DFT results

* LaPdMnGe2 (space group I-4m2, tetragonal), biaxially strained by +1% in the (110) plane: DFT (PBEsol) mean density of states in a window of roughly ±0.2 eV centred on E_F 0.513 states/eV per atom, near-E_F spin polarization -0.50 %, highest spin magnetic moment among all atomic sites 3.399 Bohr magnetons, total energy per atom referenced to zero strain 1.994 meV atom⁻¹, average of the two in-plane principal stresses (tension taken as positive) 1.679 GPa
* BaFe2SbAs (space group I4mm, tetragonal): DFT (r2SCAN) mean density of states in a window of roughly ±0.2 eV centred on E_F 0.699 states/eV per atom
* Al2Ge (space group P-3m1, trigonal): r2SCAN+D3(BJ) mean density of states in a window of roughly ±0.2 eV centred on E_F 0.322 states/eV per atom, Fermi velocity averaged over the Fermi surface 11.10 10⁵ m/s
* WTiS2Se2 (space group R3m), on the lattice of WSnS2Se2: DFT (r2SCAN) mean density of states in a window of roughly ±0.2 eV centred on E_F 0.413 states/eV per atom
* Ti5NbRh2 (space group P-4m2, tetragonal): DFT (r2SCAN) mean density of states in a window of roughly ±0.2 eV centred on E_F 1.215 states/eV per atom
* ThCr2Si2-type SrCo2Si2: WC mean density of states in a window of roughly ±0.2 eV centred on E_F 0.455 states/eV per atom
* SrPdCd4 (space group F-43m, cubic): WC mean density of states in a window of roughly ±0.2 eV centred on E_F 0.091 states/eV per atom
* SnHf3CGe3 (space group P3m1, trigonal), in the SnPb3CGe3 lattice: DFT (r2SCAN) mean density of states in a window of roughly ±0.2 eV centred on E_F 0.228 states/eV per atom
* face-centered cubic gold, biaxially strained by +1.5% in the (111) plane: DFT (r2SCAN) mean density of states in a window of roughly ±0.2 eV centred on E_F 0.270 states/eV per atom, Fermi velocity averaged over the Fermi surface 14.29 10⁵ m/s, unscreened plasma energy averaged over polarisation directions 9.116 eV, intraband plasma energy for polarisation parallel to the basal plane 9.080 eV, Drude plasma energy ħω_p along the c axis 9.188 eV, orientationally averaged ρλ figure of merit 8.547 10⁻¹⁶ Ω m² [experiment: unstrained Au (Fm-3m): plasma energy = 9 eV (Drude, interband term separate), plasma energy = 9.03 eV (Drude fit by eye to infrared optical constants), plasma energy = 8.6 eV (Drude fit to optical data)]
* YRu2Ge2 (space group I4/mmm, tetragonal), in the CaRu2Ge2 lattice: DFT (r2SCAN) mean density of states in a window of roughly ±0.2 eV centred on E_F 0.488 states/eV per atom, unscreened plasma energy averaged over polarisation directions 4.239 eV, intraband plasma energy for polarisation parallel to the basal plane 3.683 eV, Drude plasma energy ħω_p along the c axis 5.176 eV, orientationally averaged ρλ figure of merit 15.67 10⁻¹⁶ Ω m², basal-plane resistivity scaling figure of merit (ρ_0λ) 19.74 10⁻¹⁶ Ω m²
* Nb2Si (space group I4/mcm, tetragonal): BLYP mean density of states in a window of roughly ±0.2 eV centred on E_F 0.789 states/eV per atom
* Zr3TaSi4 (space group Pm, monoclinic): r2SCAN+SOC mean density of states in a window of roughly ±0.2 eV centred on E_F 0.382 states/eV per atom
* Ca2Pd2Sn (space group Immm): r2SCAN-L mean density of states in a window of roughly ±0.2 eV centred on E_F 0.486 states/eV per atom
* Sc2HfMn (space group P4/mmm, tetragonal): hybrid DFT (HSE06) mean density of states in a window of roughly ±0.2 eV centred on E_F 0.844 states/eV per atom, near-E_F spin polarization -16.61 %, highest spin magnetic moment among all atomic sites 4.582 Bohr magnetons
* NbIrCo (space group P6_3/mmc, hexagonal), under an applied pressure of 12 GPa: TM mean density of states in a window of roughly ±0.2 eV centred on E_F 0.731 states/eV per atom
* CoAsS (space group Pmn21): OFR2 mean density of states in a window of roughly ±0.2 eV centred on E_F 0.055 states/eV per atom
* Nb5Al (space group Cmmm, orthorhombic): r2SCAN-L mean density of states in a window of roughly ±0.2 eV centred on E_F 0.911 states/eV per atom
* Zr2SSeTe2 (space group P3m1, trigonal): DFT (r2SCAN) mean density of states in a window of roughly ±0.2 eV centred on E_F 0.380 states/eV per atom
* Si2Ge3C (space group Imm2, orthorhombic), sheared by +2.25% between the [010] and [100] axes: SCAN+rVV10 mean density of states in a window of roughly ±0.2 eV centred on E_F 0.027 states/eV per atom, total energy per atom referenced to zero strain 1.683 meV atom⁻¹, shear stress 1.333 GPa
* Pd (space group Fm-3m), +1.5% biaxial strain in the (111) plane, other dimensions held: DFT (LDA) mean density of states in a window of roughly ±0.2 eV centred on E_F 2.341 states/eV per atom, Fermi velocity averaged over the Fermi surface 2.809 10⁵ m/s, unscreened plasma energy averaged over polarisation directions 7.100 eV, intraband plasma energy for polarisation parallel to the basal plane 7.006 eV, Drude plasma energy ħω_p along the c axis 7.284 eV, orientationally averaged ρλ figure of merit 4.156 10⁻¹⁶ Ω m² [experiment: unstrained Pd (Fm-3m): plasma energy = 5.46 eV (Drude fit by eye to infrared optical constants), plasma energy = 6.5 eV (crystalline, Drude fit), plasma energy = 6.5 eV (crystalline, Drude range up to 0.16 eV, damping 0.16 eV, optical)]
* Cu3SbSe4 (space group P-43m), on the lattice of Cu3AsSe4: DFT (PBEsol) mean density of states in a window of roughly ±0.2 eV centred on E_F 0.308 states/eV per atom
* C3Si2 (space group I41/amd): hybrid DFT (HSE06) mean density of states in a window of roughly ±0.2 eV centred on E_F 0.110 states/eV per atom
* PdNi2Ga (space group P4/mmm, tetragonal), in the PdNi2Al lattice: BLYP mean density of states in a window of roughly ±0.2 eV centred on E_F 0.925 states/eV per atom, Fermi velocity averaged over the Fermi surface 2.428 10⁵ m/s, near-E_F spin polarization -53.78 %, highest spin magnetic moment among all atomic sites 0.352 Bohr magnetons
* magnesium germanide (space group P4/nmm, tetragonal): hybrid DFT (HSE06) mean density of states in a window of roughly ±0.2 eV centred on E_F 0.221 states/eV per atom
* Au6LiAg (space group Cmmm, orthorhombic): vdW-DF-cx mean density of states in a window of roughly ±0.2 eV centred on E_F 0.275 states/eV per atom
* Ta2WMo2 (space group I4mm, tetragonal): DFT (r2SCAN) mean density of states in a window of roughly ±0.2 eV centred on E_F 0.502 states/eV per atom, unscreened plasma energy averaged over polarisation directions 6.947 eV, intraband plasma energy for polarisation parallel to the basal plane 7.283 eV, Drude plasma energy ħω_p along the c axis 6.220 eV, orientationally averaged ρλ figure of merit 8.329 10⁻¹⁶ Ω m², basal-plane resistivity scaling figure of merit (ρ_0λ) 7.517 10⁻¹⁶ Ω m²
* MgAg5 (space group F-43m, cubic): DFT (LDA) mean density of states in a window of roughly ±0.2 eV centred on E_F 0.360 states/eV per atom
* SrLaAu2P2 (space group P-3m1, trigonal), -3.6% uniaxial strain parallel to [11-20]: r2SCAN+rVV10+SOC mean density of states in a window of roughly ±0.2 eV centred on E_F 0.328 states/eV per atom, total energy per atom referenced to zero strain 13.55 meV atom⁻¹, uniaxial stress σ (positive in tension) -5.419 GPa
* Nb2Mn (space group I4/mcm, tetragonal): DFT (PBEsol) mean density of states in a window of roughly ±0.2 eV centred on E_F 1.303 states/eV per atom, near-E_F spin polarization -5.39 %, highest spin magnetic moment among all atomic sites 0.525 Bohr magnetons
* Ta4Ru3Al (space group P4/mmm, tetragonal): hybrid DFT (HSE06) mean density of states in a window of roughly ±0.2 eV centred on E_F 0.460 states/eV per atom
* Ba2InSn3 (space group Cm, monoclinic): DFT (PBEsol) mean density of states in a window of roughly ±0.2 eV centred on E_F 0.542 states/eV per atom, G_H 15.50 GPa, VRH Young's modulus 40.57 GPa, unscreened plasma energy averaged over polarisation directions 2.887 eV, orientationally averaged ρλ figure of merit 27.15 10⁻¹⁶ Ω m², Poisson's ratio (Voigt–Reuss–Hill average) 0.308
* Ca2LaAlN (space group P4/mmm, tetragonal), in the Ca2LaInN lattice: HISS mean density of states in a window of roughly ±0.2 eV centred on E_F 0.527 states/eV per atom